DFT results

## Pt (space group Fm-3m), at 16 GPa
PBEsol results
volume: 14.3 Å^3/atom
observed: Pt (Fm-3m) at ambient pressure: volume = 15.09 Å³/atom (diffraction)

## HgZn3Se2Te2 (space group P3m1), -1.5% biaxial strain in the (0001) plane
PBE results
energy relative to the unstrained structure: 4.000 meV per atom
mean in-plane normal stress in the tension-positive convention: -1.331 GPa

## H2NiO2 (space group P-3m1)
PBE+D2 results
net magnetization: 0.40 μ_B/atom

## CsLaTiNbO6 (space group F-43m)
SevenNet-0 (machine-learned potential) results
remark: without LO-TO splitting
top zone-centre optical mode: 674 cm-1

## tungsten sulfide selenide (WSeS) (space group Cm), biaxial ε∥ = -1%, (001) plane
PBE+D3(BJ) results
unit-cell parameter a: 5.518 angstrom
length of lattice vector b: 9.550 angstrom
lattice parameter c: 6.536 angstrom
ρ: 8.853 g/cm3
nearest-neighbor distance averaged over all atoms: 2.442 angstrom
min. S–1NN distance: 2.394 angstrom

## LaYAl2O6 (space group P-3m1)
PBEsol results
E_f: -3.25 eV atom⁻¹

## MgGeN2 (space group R3m), -1.6% biaxial strain in the (0001) plane
r2SCAN results
lowest zone-center optical phonon frequency (negative if imaginary): 154.5 cm-1

## Sr2RuNbO6 (space group I4/m), biaxial ε∥ = -1.5%, (001) plane
PBE results
unit-cell parameter a: 5.561 angstrom
lattice parameter c: 8.134 angstrom
ρ: 6.141 g/cm3
nearest-neighbor distance averaged over all atoms: 2.116 angstrom
min. Ru–1NN distance: 2.004 angstrom
longest Ru bond length in the first coordination shell: 2.053 angstrom

## tin(IV) oxide (SnO2) (space group P42/nmc)
optB88-vdW results
remark: doubtful
mh* (harmonic average over directions): 2.902 m_e

## yttrium monotelluride (YTe) (space group P-6m2)
revPBE results
average DOS within approximately ±0.2 eV of the Fermi level: 1.368 states/eV per atom
average electron speed at the Fermi level: 2.653 10⁵ m/s

## MgCdZnTe3 (space group P3m1), biaxial ε∥ = +1%, (0001) plane
HSE06@PBE results
calculated smallest direct gap: 1.653 eV

## CuInW2O8 (space group P2)
CHGNet 0.3.0+D3(BJ) (machine-learned potential) results
volume: 12.0 Å^3/atom
observed: CuInW2O8 (C2/c): volume = 11.68 Å³/atom (diffraction)

## Sr3ZrTi2O9 (space group P-3m1), +3% uniaxial deformation along [0001]
LDA results
calculated E_gap: 2.08 eV

## Fe2CoNi (space group P4/mmm)
MEAM (force field) results
remark: without LO-TO splitting
top zone-centre optical mode: 282 cm-1

## InS, sheet, +0.75% uniaxial strain in its plane, at right angles to a shortest lattice vector
PBE results
nearest-neighbor distance averaged over all atoms: 2.552 angstrom
distance between the outermost atomic planes: 5.172 angstrom
min. S–1NN distance: 2.552 angstrom
longest S bond length in the first coordination shell: 2.557 angstrom
resulting in-plane strain in the transverse direction: -0.210 %

## ordered YSc0.5Ga0.5N2 (space group R-3m)
PBEsol results
E_f: -1.48 eV atom⁻¹

## ordered GeS0.125Se0.875 (space group Pm), +2.4% uniaxial deformation along [010]
rev-vdW-DF2 results
longest Se bond length in the first coordination shell: 2.634 angstrom
mean transverse strain ε_trans: -0.987 %

## ordered PbZr0.5Ti0.5O3 (space group Pmm2)
PBEsol results
remark: doubtful
mh* (harmonic average over directions): 0.518 m_e

## SnS (space group Pnma)
PBE results
remark: doubtful: the k-points may have missed a band edge, or a crossing of bands
calculated smallest direct gap: 0.848 eV
observed: smallest direct gap = 1.3 eV (orthorhombic, approximate)

## rhombohedral KNbO3 (space group R3m), +1.6% biaxial strain in the (0001) plane
WC results
mh* (harmonic average over directions): 1.737 m_e

## ZrTaSi2 (space group Pmm2)
r2SCAN results
calculated E_gap: 0.00 eV

## CaMnAsBr (space group Pmm2)
LDA results
remark: not the ground state
net magnetization: 1.23 μ_B/atom

## WRuO4 (space group Cmmm), biaxial ε∥ = -0.75%, (100) plane
PBE results
average DOS within approximately ±0.2 eV of the Fermi level: 0.485 states/eV per atom
energy relative to the unstrained structure: 2.540 meV per atom
mean in-plane normal stress in the tension-positive convention: -4.489 GPa

## TiNbCl6 (space group Fm-3m), under 1 GPa
PBE results
average DOS within approximately ±0.2 eV of the Fermi level: 0.652 states/eV per atom